Simulation summary

compound  symmetry  system  theory  cell volume per atom [Å^3/atom]  experiment
sphalerite-type cadmium(II) selenide  -  -  PW91  29  CdSe (P63mc): volume = 28.05 Å³/atom (diffraction)
beta-SnS  Cmcm  -  r2SCAN+rVV10  24  SnS (Pnma): volume = 24.31 Å³/atom (diffraction)
CdHgTe2  P3m1  +2.4% uniaxial strain along [1-100]  PET-OMAD-S (machine-learned potential)  35  -
WMoS2Se2  P3m1  -  rev-vdW-DF2  19  -
trigonal copper(I) aluminate  P3m1, #156  -  DFT-PBE  11  CuAlO2 (R-3m): volume = 10.04 Å³/atom (diffraction)
cubic Sr2SnFeO6  Fm-3m, #225  -  DFT-PBEsol  12  -
AuAgMg2  Fm-3m  -  DFT-PBE  18  -
rhombohedral ordered Ge0.75Si0.25  R3m, #160  -  optB86b-vdW  22  -